First-principles data

r²SCAN gives Ga2B3 (P-3) an average volume per atom of 11.9 Å³ per atom.

r²SCAN predicts that CaAs₂P (P1̄, #2) has an average volume per atom of 22.4 Å³ per atom.

r²SCAN+rVV10 predicts that Ag2Nb2S5 (Pnma) has an average volume per atom of 19.0 Å³ per atom.

r²SCAN gives barium dimolybdate (P1̄, #2) (treated as non-magnetic) an average volume per atom of 15.1 Å³ per atom.

r²SCAN+U predicts that Ni2W2SiO10 (Cc) has an average volume per atom of 10.9 Å³ per atom.

r²SCAN gives NiCr2GeO6 (R3) an average volume per atom of 9.5 Å³ per atom.

r²SCAN+rVV10 predicts that Cd₂AsSe₄F (Pnnm, #58) has an average volume per atom of 24.3 Å³ per atom.

r²SCAN+U gives Ni₂HfO₅ (R3̄m, #166) an average volume per atom of 11.8 Å³ per atom.

r²SCAN+rVV10 predicts that YGaMoO₆ (P2₁/c, #14) has an average volume per atom of 14.6 Å³ per atom.

r²SCAN predicts that Fe₁₁Si₅ (Pm3̄m, #221) has an average volume per atom of 10.6 Å³ per atom.

r²SCAN+U predicts that AuHfTiO₅ (P2₁/c, #14) has an average volume per atom of 12.8 Å³ per atom.

In the lab, CoNbTe2 (P21/c) shows a volume of 22.37 Å³/atom (298 K, diffraction). r²SCAN gives CoNbTe₂ (P2₁/c, #14) an average volume per atom of 23.9 Å³ per atom.

r²SCAN gives ScAg₂Sn (P3m1, #156) an average volume per atom of 20.5 Å³ per atom.

r²SCAN predicts that ordered MgHf₀.₅Zr₀.₅O₃ (R3, #146) has an average volume per atom of 11.5 Å³ per atom.

r²SCAN gives Ga₃Ge₂ (C2/m, #12) an average volume per atom of 20.9 Å³ per atom.

r²SCANh predicts that MgBeS₂ (Pna2₁, #33) has an average volume per atom of 18.1 Å³ per atom.